Computed values

HSE06 run on AlHfBi intermetallic [P4/nmm, No. 129], using the MgHfBi cell parameters (remark: without LO-TO splitting) finished: highest zone-center phonon frequency = 239 cm⁻¹
r²SCAN run on rhodium nickel arsenide RhNiAs [F-43m, No. 216] finished: density of states within about 0.2 eV of the Fermi level = 0.595 states/eV per atom, mean Fermi velocity = 4.204 10⁵ m/s, Drude plasma energy (mean over directions) = 5.227 eV, resistivity times mean free path, ρλ (mean over directions) = 11.30 10⁻¹⁶ Ω m²
PBEsol run on calcium yttrium sulfide Ca2YS3 [P-3m1, No. 164], -1.5% [0001] uniaxial strain finished: density of states within about 0.2 eV of the Fermi level = 0.219 states/eV per atom, energy relative to the unstrained cell = 1.444 meV/atom, uniaxial stress, positive in tension = -1.409 GPa
r²SCAN run on Sc2AgGa intermetallic [Fm-3m, No. 225] finished: density of states within about 0.2 eV of the Fermi level = 0.631 states/eV per atom, mean Fermi velocity = 3.229 10⁵ m/s
r²SCAN run on barium ruthenium rhodium phosphide BaRuRhP2 [I-4m2, No. 119] finished: density of states within about 0.2 eV of the Fermi level = 0.331 states/eV per atom
HSE06+D3(BJ) run on Ga6Se5S [P3m1, No. 156], 1.5 GPa (remark: without LO-TO splitting) finished: highest zone-center phonon frequency = 346 cm⁻¹
HSE12s run on rock-salt ZrN [Fm-3m] finished: volume = 11.8 Å³ per atom [observed: volume 11.99 Å³/atom (diffraction)]
r²SCAN run on Pt4HfSe9Te [P3m1, No. 156] finished: calculated band gap = 0.00 eV
r²SCAN run on tin carbide Sn7C [Pm, No. 6], applied [001]–[010] shear of +3.6% finished: lowest optical phonon at the zone centre (negative if imaginary) = 27.08 cm⁻¹
HSE06 run on Gd3ScO [Pm-3m], at 1.5 GPa (remark: not the ground state) finished: net magnetic moment = 4.93 μB per atom
PBE0+SOC run on strontium tungsten sulfide SrWS4 [I41/a, No. 88] finished: calculated band gap = 2.74 eV
SevenNet-0 (machine-learned potential) run on CsTlSiCl5Br [Imm2] finished: formation energy = -1.33 eV per atom
r2SCAN+rVV10 run on Zr4C2SbP [P-6m2, No. 187] finished: formation energy = -1.13 eV per atom
MACE-MPA-0 (machine-learned potential) run on TiAuAl [P-6m2] finished: elastic Debye temperature = 315.9 K
SevenNet-0 (machine-learned potential) run on Ba4C3F [Pm-3m, No. 221] finished: formation energy = 0.14 eV per atom
PBEsol run on CsFr3Br4Cl4 [Amm2, No. 38] finished: volume = 41.4 Å³ per atom
r2SCAN+D3(BJ)-ATM run on cadmium vanadium oxide CdVO3 [Cmcm, No. 63] finished: largest spin moment on one atom = 0.788 μB
r²SCAN run on MgCd4SeTe4 [R3m, No. 160] finished: formation energy = -0.69 eV per atom
HSE06 run on MgRbN3O6 [R3, No. 146], using the CsMgN3O6 cell parameters finished: calculated smallest direct gap = 4.698 eV
r²SCAN run on KNbO3 [P4mm], +2% uniaxial strain along [001], other dimensions held finished: calculated smallest direct gap = 2.924 eV
r2SCAN+D3(BJ)-ATM run on RbCs3Br3I [Amm2, No. 38] finished: mean electron effective mass = 0.38 electron masses
r²SCAN run on Pd2AgCu3 intermetallic [P4/mmm, No. 123] finished: lattice constant a = 3.020 Å, lattice constant c = 8.930 Å, density = 10.43 g/cm³, mean distance to the nearest neighbour = 2.586 Å
r2SCAN+D3(BJ) run on SrTiV2O8 [P-3m1] finished: formation energy = -2.94 eV per atom
optB86b-vdW run on Zr3Al [Pmmn], on the lattice of Zr3Sn finished: calculated band gap = 0.00 eV [observed: unstrained Zr3Al (Pm-3m): band gap 0 eV (a metal, no gap)]